Computed values

## Mg2In2IBr3Cl2 in Fmmm
HSE results
mean atomic volume: 29.5 A^3/atom

## LaFeF6 in Fm-3m, (110) plane strained biaxially by +0.8%
r²SCAN results
mean atomic volume: 19.6 A^3/atom

## NaLi2PBr6 in R-3
HSE results
mean atomic volume: 26.7 A^3/atom

## CdZn3TeSSe2 in Amm2
vdW-DF3-opt1 results
mean atomic volume: 24.5 A^3/atom

## CdIn2S4 in I4/m
r²SCAN results
mean atomic volume: 26.1 A^3/atom
experiment: CdIn2S4 (Fd-3m): volume = 22.48 Å³/atom (diffraction)

## Cu2AlGaI8 in C2
r²SCAN results
mean atomic volume: 37.9 A^3/atom

## ordered Ga0.8In0.2Sb in Imm2
PET-OMAD-S (machine-learned potential) results
mean atomic volume: 29.7 A^3/atom

## Ga4AlP3Sb2 in R3m
HISS results
mean atomic volume: 23.2 A^3/atom